Simulation summary

crystal & space group & system & measured & functional & mean atomic volume [Å³/atom] \\
\hline
trigonal ordered W0.5Mo0.5Se1.5Te0.5 & P3m1 & [1-100] axis strained uniaxially by -4.5% & - & SevenNet-l3i5+D3(BJ) (machine-learned potential) & 20.7 \\
monoclinic ordered Ge0.5Si0.5O2 & C2 & under biaxial strain of -1% in the (001) plane & - & PET-MAD-S 1.6 (machine-learned potential) & 15.1 \\
Fe3CoPdCu & Amm2 & - & - & EAM (force field) & 12.3 \\
orthorhombic NiCu7 & Cmmm & at a pressure of 4 GPa & - & EAM (force field) & 11.4 \\
SnSiGe2 & Pmm2 & -3% biaxial strain in the (010) plane & - & DFT-PBEsol & 23.9 \\
B2 MgLu & - & - & volume 25.33 Å³/atom (diffraction) & MACE-MPA-0 (machine-learned potential) & 26.0 \\
4H-silicon carbide & - & starting from the P63mc structure & SiC (R3m): volume 10.33 Å³/atom (diffraction) & SevenNet-0 (machine-learned potential) & 10.5 \\
rhombohedral Pb4Sn3Se7 & R-3m & - & - & vdW-DF & 31.4 \\